DFT results

We ran optB88-vdW on Hg4Zn4S7Se in P3m1 (remark: doubtful: it includes the strain energy of another functional's geometry) and found that its formation energy from the elements is -0.5 eV per atom. When AlNi in R-3m (initial structure: CuPt type) is calculated with DFT (PBE), the V/N is 13 Å3/atom. As measured, AlNi (Pm-3m) has a volume of 11.96 Å³/atom (diffraction). When SnTi2Pb3O9 in Pm (-0.8% [010] uniaxial strain) is calculated with DFT (PBE), the longest Pb–X distance (X = first-shell neighbor) is 2.952 Å and the mean lateral strain ε_lat is 0.396 %. When ordered Ge0.0625Si0.9375 in Amm2 ((010) plane strained biaxially by -0.8%) is calculated with DFT (PBEsol), the harmonic mean of the directional hole effective masses is 0.214 mₑ, the strain energy is 1.644 meV atom⁻¹ and the average in-plane normal stress (+ tensile, − compressive) is -1.633 GPa. When ordered Hf0.5Zr0.5O2 in Pmmn (-0.8% [001] uniaxial strain) is calculated with DFT (PBE), the V/N is 11 Å3/atom. When Pt4GeSi in P-6m2 is calculated with MS2 (remark: doubtful: it includes the strain energy of another functional's geometry), the formation energy from the elements is -0.3 eV per atom. We ran DFT (PBE) on Ta2CN in Cm and found that its N(E) within ~0.4 eV of E_F is 0.497 states/eV per atom. We ran DFT (PBEsol) on W2N in P-31m ((0001) plane strained biaxially by +1%) and found that its computed VBM–CBM gap is 0.0 eV. When 2H-WS2 in P63/mmc is calculated with rev-vdW-DF2, the unit-cell parameter a is 3.170 Å, the c lattice constant is 12.40 Å, the mass density is 7.633 g cm⁻³ and the mean nearest-neighbor separation is 2.416 Å. In experiments on it, a = 3.18 Å (tungstenite) and the density is 7.5 g/cm³ (hexagonal, 298 K). When a sheet of WSeTe is calculated with r²SCAN+SOC, the computed smallest direct gap is 1.121 eV. When ordered Cd1.5Zn0.5SnO3 in P4mm is calculated with DFT (PBEsol), the N(E) within ~0.4 eV of E_F is 0.089 states/eV per atom. We ran MACE-MPA-0 (machine-learned potential) on SnKCsCl6 in F-43m (-0.8% [001] uniaxial strain) and found that its strain energy is 0.067 meV atom⁻¹ and its uniaxial tensile stress (negative in compression) is -0.081 GPa. When WTa4N5 in P-6m2 (+1% [0001] uniaxial strain) is calculated with DFT (r2SCAN), the mean lateral strain ε_lat is -0.221 %. When Ta3Ti3C4N2 in P4mm (shear strain of +1.2% between the [110] and [001] directions) is calculated with DFT (PBE), the computed VBM–CBM gap is 0.0 eV. When zb-MnAs is calculated with DFT (r2SCAN), the V/N is 23 Å3/atom. When MnAs (Pnma) is measured, the volume is 16.73 Å³/atom (diffraction). When 4H-SiC in P63mc is calculated with DFT (r2SCAN), the computed VBM–CBM gap is 2.6 eV. When SiC (P63mc) is measured, the band gap is 3.26 eV (4H polytype). We ran revPBE on ordered Sc0.5In0.5N in R-3m and found that its average electron effective mass is 0.71 mₑ. We ran vdW-DF-C09 on ordered InGa0.5Al0.5O3 in P-6m2 and found that its average electron effective mass is 0.22 mₑ. When Ag3Sb in Pmmn ((010) biaxial strain, ε_∥ = +3%, ε_⊥ = 0) is calculated with DFT (PBEsol), the computed VBM–CBM gap is 0.0 eV. Experimentally, unstrained Ag3Sb (phase not stated) has a band gap of 0 eV (metallic, no gap). When L12 Ni3Mn ((111) plane strained biaxially by -0.5%) is calculated with PET-OMat-S (machine-learned potential), the V/N is 11 Å3/atom. In experiments on unstrained Ni3Mn (Pm-3m), the volume is 11.60 Å³/atom (diffraction). We ran PBE+U on NaMnNO4 in Pnma and found that its largest local magnetic moment (spin contribution) is 4.620 μ_B. When PbSnSe2 in R-3m (+3.6% uniaxial strain along [11-20]) is calculated with DFT (r2SCAN), the c lattice constant is 20.85 Å, the mass density is 6.982 g cm⁻³, the mean nearest-neighbor separation is 3.028 Å, the min. Sn–1NN distance is 3.011 Å, the longest Sn–X distance (X = first-shell neighbor) is 3.048 Å and the mean lateral strain ε_lat is -1.083 %. We ran DFT (r2SCAN) on GeSi3O8 in C2 (+1% biaxial strain in the (001) plane) and found that its computed smallest direct gap is 5.522 eV. When MoW2NbSe8 in Pmm2 is calculated with PBE+D3(BJ), the unit-cell parameter a is 3.317 Å, the b is 12.63 Å, the c lattice constant is 5.747 Å, the mass density is 8.191 g cm⁻³, the mean nearest-neighbor separation is 2.540 Å and the min. Se–1NN distance is 2.532 Å. When Fe5Pt3 in Im-3m is calculated with DFT (PBEsol), the computed VBM–CBM gap is 0.0 eV. We ran DFT (PBEsol) on Li3TaSe2Te2 in Cmm2 and found that its bulk modulus B_0 is 9 GPa. We ran DFT (PBE) on a 2D slab of Bi2Sb4Te9 and found that its VBM depth below vacuum is 5.1 eV. When AsTe in F-43m is calculated with DFT (PBE), the formation energy from the elements is 0.4 eV per atom. When ordered WSe1.25Te0.75 in P3m1 is calculated with PBE+D3(BJ), the formation energy from the elements is -0.3 eV per atom. When Sr2HfSiO6 in Fm-3m is calculated with DFT (r2SCAN), the formation energy from the elements is -3.4 eV per atom. We ran PW91 on ordered Sn0.625Si0.375 in P3m1 and found that its N(E) within ~0.2 eV of E_F is 0.133 states/eV per atom. When Cd4HgTe5 in Cm is calculated with MACE-MPA-0+D3(BJ) (machine-learned potential), the V/N is 35 Å3/atom.